Computed values

* Co6Zn3Si2Ge in Cmmm, -1% biaxial strain in the (001) plane: DFT (r2SCAN) volume 11.0 A^3/atom
* KRb3Se2 in P-4m2, No. 115: hybrid DFT (HSE06) calculated minimum direct band gap 2.743 eV
* ZrMoIr6 in P4/mmm: DFT-PBEsol elastic modulus C33 555.0 GPa, elastic modulus C44 260.6 GPa, Poisson's ratio ν_H in the Hill approximation 0.236, longitudinal wave velocity of the polycrystalline aggregate 5.689 km/s, v_t (polycrystal) 3.342 km/s, elastic-constant Debye temperature T_D 450.0 K
* Mg2CaAsSb in P3m1, No. 156: DFT (r2SCAN) formation energy per atom -0.99 eV atom⁻¹
* In2S2Se in I41md: TASK (remark: doubtful) directional harmonic mean hole mass ⟨1/m_h*⟩⁻¹ 1.210 m_0
* MoZnO4 in P2_1/c, No. 14: DFT-PBEsol calculated minimum direct band gap 4.216 eV; vs experiment: MoZnO4 (P2/c): optical gap = 3.17 eV (at an unstated temperature, by optical absorption, on a powder of microcrystals)
* Sn2Ti3S5Se5 in P3m1, No. 156: DFT (LDA) electronic DOS in a window of about ±0.4 eV centered on the Fermi energy 0.292 states/eV per atom
* MoNb2TiN4 in P3m1, No. 156: hybrid DFT (HSE06) volume 10.2 A^3/atom
* PdNiV4 in P2/m, No. 10: HSE03 calculated band gap E_g 0.00 eV
* CaSnSb2O8 in Cmmm: hybrid DFT (HSE06) formation energy per atom -1.74 eV atom⁻¹
* rhombohedral FeLaO3, +2.4% biaxial strain in the (0001) plane, other dimensions held: hybrid DFT (HSE06) calculated band gap E_g 2.06 eV
* Hg3BeS2Se2 in Fmm2, No. 42, +2% biaxial strain in the (001) plane: SevenNet-0+D3(BJ) (machine-learned potential) (remark: without LO-TO splitting) maximum zone-center phonon frequency (no LO-TO splitting) 498 1/cm
* ZnRhIr2 in I-4m2, No. 119: DFT-PBEsol intrinsic resistivity at 300 K 10.3 uOhm cm
* MoTiS3Te in P3m1, No. 156: r2SCAN+rVV10 total magnetic moment per atom 0.02 μ_B/atom
* La2GaSn2Ge in P-6m2: DFT-PBEsol elastic modulus C33 81.32 GPa, elastic modulus C44 41.57 GPa, intraband plasma frequency ω_p (isotropic average) 3.816 eV, basal-plane Drude plasma energy ħω_p 4.061 eV, c-axis Drude plasma frequency 3.273 eV, directionally averaged resistivity–mean free path product 18.43 10⁻¹⁶ Ω m²
* Sr3Li2Mg2P4 in P-3m1: DFT (r2SCAN) min. optical phonon freq. at Γ (imag. as negative) 72.20 1/cm
* Ga2SrH6 in R3m, No. 160: r2SCAN+rVV10 formation energy per atom -0.09 eV atom⁻¹
* rocksalt AlSb: rev-vdW-DF2 calculated band gap E_g 0.00 eV; vs experiment: AlSb (phase not stated): band gap = 1.6 eV (indirect, conduction minimum near X)
* Sb3AlAs4 in P3m1, No. 156: DFT (r2SCAN) (remark: doubtful: it relaxed to a cell whose proportions differ from the given one's by over 8%) electron effective mass 0.42 m_0
* ZrGaAl in Pmma: hybrid DFT (HSE06) (remark: without LO-TO splitting) maximum zone-center phonon frequency (no LO-TO splitting) 460 1/cm
* Mo2BC in Amm2, No. 38: DFT-PBEsol min. optical phonon freq. at Γ (imag. as negative) 207.5 1/cm
* Ga3InAs4 in Pmm2, No. 25: GFN1-xTB (tight binding) volume 24.3 A^3/atom
* GaBiSbInO6 in R3, No. 146, at 2 GPa: GW (G0W0@HSE06) calculated band gap E_g 4.58 eV
* LiNa2O3 in Cm, No. 8: DFT (r2SCAN) maximum zone-centre vibrational frequency of the computational cell 882.7 1/cm